{"compound": "PdSn4", "space_group": "Ccce", "system": "uniaxial strain ∥ [001]: -0.5%", "method": "DFT-r2SCAN", "lattice constant a [Å]": 6.474, "lattice constant b [Å]": 11.63, "lattice constant c [Å]": 6.415, "density [g/cm³]": 7.994, "mean distance to the nearest neighbour [Å]": 2.804, "shortest distance from Sn to its first shell of neighbours [Å]": 2.804, "experiment": "PdSn4 (Ccce): a = 6.442, b = 11.445, c = 6.389 Å (diffraction, on the paper's own axes)"}
{"compound": "InP", "system": "(001)-plane biaxial strain: -1.2%", "method": "DFT (LDA)", "mean electron mass [m_e]": 0.04, "experiment": "unstrained InP (F-43m): electron mass = 0.077 m_e (at Γ)"}
{"compound": "ordered NbS1.5Se0.5", "space_group": "P3m1", "method": "rev-vdW-DF2", "volume [Å³/atom]": 20.1}
{"compound": "ReFePt2", "space_group": "Pmmm", "system": "in the MnFePt2 lattice", "method": "DFT-PBE", "density of states within about 0.4 eV of the Fermi level [states/eV per atom]": 1.111, "largest spin moment on one atom [μB]": 2.723}